Computed values

Within PBEsol, tetragonal AgGaS2 (+1.6% (110) biaxial strain) (remark: doubtful: two programs disagree under PBEsol) is found to have an energy difference ΔE with respect to the unstrained lattice of 3.590 meV per atom.
Within DD-r2SCANH, CsClF2 (space group R-3m) is found to have a computed lowest direct band-gap energy E_dir of 9.065 eV.
Hf2ZrSnS8 (space group C2/m) was studied in r2SCAN+D3(BJ), where its electron band mass equals 0.41 m_0.
Sn3Ni2 (space group P-3m1) was studied in PET-OMat-S (machine-learned potential), where its elastic stiffness c44 equals 3.83 GPa and its Poisson's ratio (Hill) equals 0.438.
Within HSE06, Sr2Y2O5 (space group P4/mmm) (at the lattice parameters of Sr2Sc2O5) is found to have a computed energy band gap of 4.04 eV.
Pb2HfO4 (space group I4/mmm) was studied in vdW-DF3-opt2, where its atomic volume equals 15.5 A^3/atom.
Within r2SCAN, RbFeSe2 (space group C2/c) is found to have a largest on-site spin moment of 3.252 Bohr magnetons. Measurements on it find an ordered moment of 2.66 μB (for Fe, moment perpendicular to chain).
ordered MgS0.5Se0.25Te0.25 (space group P-4m2) was studied in r2SCAN, where its θD from elastic constants equals 279.1 K.
Within N12, PtPdNi2 (space group R-3m) (without spin polarization) (remark: doubtful: it includes the strain energy of another functional's geometry) is found to have a total energy minus that of the run with ferromagnetic starting moments of 39.07 meV per Ni atom.
Nb8Pt (space group Fmmm) was studied in MACE-MPA-0 (machine-learned potential), where its compression modulus equals 197 GPa.
Within HSE12s, MgPt5Al4 (space group P4/mmm) is found to have a DOS near EF (about ±0.2 eV) of 0.295 states/eV per atom.
Rb4K8SbAsBi2 (space group Imm2) (at 1 GPa) was studied in PBEsol, where its lattice parameter a equals 6.056 Å, its lattice parameter b equals 20.64 Å, its c equals 10.48 Å, its crystal density equals 3.218 g/cm³, its nearest-neighbor distance averaged over all atoms equals 3.405 Å and its shortest center-to-vertex distance in the As coordination polyhedron equals 3.281 Å.
Ti2ZrMoC4 (space group C2/m) was studied in HSE06, where its DOS near EF (about ±0.2 eV) equals 0.267 states/eV per atom.
Within HSE06, NaScO2 (space group R-3m) (at the lattice parameters of NaYbO2) is found to have a computed lowest direct band-gap energy E_dir of 5.782 eV and a hole effective mass mh* harmonically averaged over directions of 2.112 m_0.
Within PBEsol, CrPt2Cd (space group P4/mmm) is found to have a ΔHf of -0.28 eV atom⁻¹.
VFeAu4 (space group Cmmm) was studied in r2SCAN, where its DOS near EF (about ±0.4 eV) equals 0.637 states/eV per atom, its spin polarization around the Fermi energy equals 22.15 % and its largest on-site spin moment equals 3.325 Bohr magnetons.
Ti2TaAl3 (space group Cmmm) was studied in r2SCAN, where its atomic volume equals 16.2 A^3/atom.
Hf3Si2 (space group P4/mbm) was studied in optB86b-vdW, where its atomic volume equals 17.9 A^3/atom.
Within r2SCAN, HfNiSi3 (space group Cmmm) is found to have a crystal density of 7.265 g/cm³, a nearest-neighbor distance averaged over all atoms of 2.314 Å, a lattice parameter a of 3.881 Å, a lattice parameter b of 20.13 Å, a c of 3.763 Å and an average nearest-neighbor distance at the 14-coordinate Hf site of 2.929 Å.
Sr2ScRuO6 (space group P4/mmm) was studied in r2SCAN, where its lattice parameter a equals 3.994 Å, its c equals 8.020 Å, its crystal density equals 5.415 g/cm³ and its nearest-neighbor distance averaged over all atoms equals 2.115 Å.
Within PBEsol, AuAg (space group Pm-3m) is found to have a ΔHf of -0.01 eV atom⁻¹. Measurements on Ag0.5Au0.5 (alloy, Fm-3m) find a formation enthalpy of -0.95 kcal/mol (solid solution).
Within SevenNet-l3i5 (machine-learned potential), Ag2SnBi (space group P3m1) is found to have an elastic stiffness c11 of 49.06 GPa, an elastic stiffness c12 of 75.34 GPa, an elastic stiffness c13 of 47.56 GPa, an elastic stiffness c33 of 89.48 GPa and an elastic stiffness c44 of 17.92 GPa.
PbZrO3 (space group P4mm) was studied in PBEsol, where its atomic volume equals 14.4 A^3/atom. Experiment gives PbZrO3 (Pbam) a volume of 14.27 Å³/atom (100 K, diffraction).
Within r2SCAN, a sheet of Sn2PtS6 is found to have a computed lowest direct band-gap energy E_dir of 2.218 eV.